WMo3S8 [P-6m2], +1% biaxial strain in the (0001) plane | PBE+D3(BJ) (remark: without LO-TO splitting) | ω_max(Γ): 464 1/cm
WPdGe [P-62m, No. 189] | SevenNet-0 (machine-learned potential) (remark: without LO-TO splitting) | ω_max(Γ): 273 1/cm
KF [Fm-3m, No. 225], +1.2% biaxial strain parallel to (111) | PBE (remark: without LO-TO splitting) | ω_max(Γ): 161 1/cm; vs experiment: unstrained KF (Fm-3m): highest zone-centre phonon = 185.8 cm⁻¹
Ag7CuNi4Sn4 [Pm, No. 6] | MACE-MPA-0 (machine-learned potential) (remark: without LO-TO splitting) | ω_max(Γ): 186 1/cm